Calculated properties

Formula  Space group  Case  measured  Functional  Remark  Result
TiTa2Ru4Al  P4/mmm  -  -  r2SCAN  -  atomic volume 15 A^3/atom
Heusler ScPd2Al  Fm-3m  Si at the Al position, site fraction 1/8  -  PBEsol  -  electronic density of states near the Fermi level (within about 0.4 eV) 0.499 states/eV per atom
Ba2AuP  R-3m  neutral P-site vacancy, 28 atoms/cell  -  PBEsol  -  maximum spin magnetic moment on a single atom 0.018 μ_B
Ag2AsOF5  Imm2  Se at the O position, site fraction 1/4  -  HSE06  -  lattice parameter along the a axis 6.338 Å; cell length b 8.089 Å; lattice constant c 6.752 Å; mean nearest-neighbor distance dNN of the dopant site 2.326 Å; change in average atomic volume 6.543 %
Al2SiSe  I-42d  P at the Si position, site fraction 1/8  -  r2SCAN+SOC  -  ΔE_sub -0.6 eV
HfZrGe2  Pmc2_1  As at the Ge position (next to 2 Ge, 4 Hf and 3 Zr), site fraction 1/16  -  PBEsol  -  electronic density of states near the Fermi level (within about 0.4 eV) 0.324 states/eV per atom
WCr2BiO8  Cmmm  -  -  r2SCAN  -  electronic density of states near the Fermi level (within about 0.4 eV) 0.263 states/eV per atom; degree of spin polarisation around EF 71.90 %; maximum spin magnetic moment on a single atom 2.639 μ_B
Ti5In3  Cmmm  Ga at the In position (next to 4 In and 8 Ti), site fraction 1/12  -  PBEsol  -  electronic density of states near the Fermi level (within about 0.4 eV) 1.206 states/eV per atom
Hf3O  P6322  -  -  HSE06  -  electronic density of states near the Fermi level (within about 0.4 eV) 0.396 states/eV per atom
tetragonal lanthanum orthovanadate  I4_1/amd  K at the La position, site fraction 1/6  -  HSE06  doubtful  total spin magnetic moment of the cell 2 μ_B; maximum spin magnetic moment on a single atom 0.481 μ_B
greenockite (cadmium(II) sulfide)  -  Sn at the Cd position, site fraction 1/24  undoped CdS (P63mc): band gap 2.42 eV  HSE06  -  calculated largest energy gap near the Fermi level 1.235 eV; calculated energy of the lowest unoccupied state relative to the highest occupied state 1.235 eV
CsNaMg2Sb2  P4mm  neutral Sb vacancy (site 2 of 2), 24-atom cell, from the pure elements  -  PBEsol  -  defect formation enthalpy ΔHf 2.7 eV
Mg5La2Y  I4/mmm  -  -  r2SCAN+SOC  doubtful: it includes the strain energy of another functional's geometry  E_form -0.1 eV per atom
strontium zirconium oxide  Imma  -  SrZrO3 (Pnma): formation enthalpy -1767.3 kJ/mol (298 K)  MACE-MPA-0 (machine-learned potential)  -  E_form -3.4 eV per atom
TaIr  I4_1/amd  Nb at the Ta position, site fraction 1/18  -  mBEEF  -  electronic density of states near the Fermi level (within about 0.4 eV) 0.559 states/eV per atom
mercuric selenide  Pnma  freestanding sheet, layer count 2  -  r2SCAN+D3(BJ)  -  cleavage energy 0.5 J m-2
ZrAg2In  Fm-3m  -  -  PET-OMAD-S (machine-learned potential)  -  frequency of the lowest Γ-point optical mode (negative values denote imaginary frequencies) 110.2 cm-1
Ag2CdGeSe2Te2  P1  -  -  r2SCAN  -  atomic volume 29 A^3/atom
Co6Al5Ge  Cmmm  -  -  r2SCAN  doubtful  atomic volume 11 A^3/atom
Mg4IrPtAl2(11-20) slab  P-6m2  thickness t = 10.8 Å  -  SG4  doubtful: it includes the strain energy of another functional's geometry  γ_surf 1.5 J m-2
SrCa2O3  P-3m1  -  -  rigid-ion Morse (force field)  -  atomic volume 15 A^3/atom
Co2Ni3  R-3m  -  Co0.4Ni0.6 (alloy, Fm-3m): Young's modulus 199.07 GPa (film, electrodeposited)  PBEsol  -  electronic density of states near the Fermi level (within about 0.2 eV) 1.148 states/eV per atom; degree of spin polarisation around EF -72.57 %; Hill shear modulus 119.5 GPa; Hill-averaged Young's modulus 306.4 GPa; C11 427.3 GPa; C12 158.3 GPa
HfIrRhSn  I-4m2  -  -  HSE06  doubtful: the average over energy may be far from the value at the Fermi level itself, and can even change the other way  electronic density of states near the Fermi level (within about 0.4 eV) 0.134 states/eV per atom
MgRh4Al3  P4/mmm  neutral interstitial He, relative to the pure elements, supercell of 32 atoms  -  r2SCAN+SOC  -  defect formation enthalpy ΔHf 5.1 eV